With PBE, we obtain for Tm [P63/mmc] a magnetization M of 1.03 μB/atom. Experiment gives Tm (P63/mmc) a saturation moment per atom of 7.14 μB (low-temperature saturation magnetization).
Calculations on magnesium diiodide (MgI2) [R-3m, #166] with HSE06@PBE yield a calculated lowest direct band-gap energy E_dir of 4.624 eV.
With PET-MAD-S 1.6 (machine-learned potential), we obtain for zinc-blende SnGe a modulus of rigidity (Hill average) of 20.51 GPa, a VRH-averaged elastic modulus E of 54.05 GPa, a ΔE relative to P-3m1 of -110.6 meV/atom, a ν_VRH of 0.318, an empirically estimated Vickers hardness of 3.097 GPa and a longitudinal sound speed in the polycrystalline material of 3.748 km s⁻¹.
With SevenNet-l3i5 (machine-learned potential), we obtain for w-boron nitride [P63mc, #186] (ε_[0001] = +1%, uniaxial) a volume of 6.0 Å3/atom. Experimentally, unstrained BN (F-43m) has a volume of 5.91 Å³/atom (diffraction).
With MACE-MPA-0 (machine-learned potential), we obtain for MgZn2SeTe2 [Cm] (remark: without LO-TO splitting) a highest phonon wavenumber at q = 0 (without LO–TO splitting) of 277 1/cm.
Calculations on the yttrium titanium oxide YTiO3 [R-3c, #167] with vdW-DF2 yield an average DOS within approximately ±0.2 eV of the Fermi level of 0.351 states/eV per atom, a spin polarization near the Fermi level of 91.53 % and a largest local magnetic moment (spin contribution) of 0.826 μ_B. Experimentally, YTiO3 (Pnma) has an ordered moment of 0.753 μB (for Ti, the component along the 7.6 Å axis, at 2 K, by neutron diffraction, on a powder).
Calculations on the sodium lanthanum hafnium oxide NaLaHf2O6 [I-42m, #121] (ε_[001] = -1%, uniaxial) with SevenNet-l3i5 (machine-learned potential) yield a strain energy per atom of 1.297 meV/atom and a uniaxial stress (tension positive) of -3.126 GPa.
Calculations on LiLaBi2O7 [I-4m2] (+5.4% shear strain between [100] and [001]) with LDA yield a strain energy per atom of 2.626 meV/atom and a shear stress τ of 1.115 GPa.